trigonal Ga6NP4As (space group P3m1), at p = 2.5 GPa
functional: optPBE-vdW
average volume per atom: 19.4 A^3/atom

trigonal chromium vanadium zirconium nitride CrVZrN3 (space group P3m1)
functional: PBEsol+DMFT
maximum dynamically screened moment of a d shell in the paramagnetic state: 2.380 μ_B
max. d-shell μ_inst: 2.736 μ_B

Sr4CaS5 (space group I4/mmm)
functional: DFT (r2SCAN)
calculated min. direct gap: 2.929 eV

monoclinic Zr4Pt4SnGeSi2 (space group Pm), [001] axis strained uniaxially by +1.2%
functional: hybrid DFT (HSE06)
calculated band gap: 1.47 eV

monoclinic Sn3Hg3Se2Te4 (space group Cm)
functional: PET-OMAD-S (machine-learned potential)
formation energy: -0.22 eV atom⁻¹

La2Pd4Al3Si (space group P-4m2), +2.4% biaxial strain in the (100) plane, other dimensions held
functional: DFT (r2SCAN)
remark: doubtful
DOS within ~0.2 eV of EF: 0.583 states/eV per atom

NbS2 (space group P-6m2)
functional: rev-vdW-DF2
formation energy: -1.22 eV atom⁻¹
expt.: NbS2 (phase not stated): formation enthalpy -356 kJ/mol (298.15 K)

tetragonal barium platinum phosphide BaPt2P (space group I41/amd)
functional: DFT-PBEsol
average volume per atom: 25.7 A^3/atom

ZnWN2 (space group P63mc)
functional: DFT (r2SCAN)
DOS within ~0.2 eV of EF: 0.023 states/eV per atom

Pb2Cd2SnSe5 (space group P1)
functional: MACE-MPA-0 (machine-learned potential)
total-energy difference E − E(ordered C2/m): -4.933 meV atom⁻¹

rhombohedral molybdenum bismuth fluoride MoBiF6 (space group R-3)
functional: mBJ
remark: doubtful
directional harmonic mean hole mass ⟨1/mh*⟩⁻¹: 3.550 m0

rhombohedral hafnium selenide HfSe2 (space group R-3m)
functional: TPSS
calculated band gap: 0.43 eV
expt.: HfSe2 (P-3m1): band gap 1.1 eV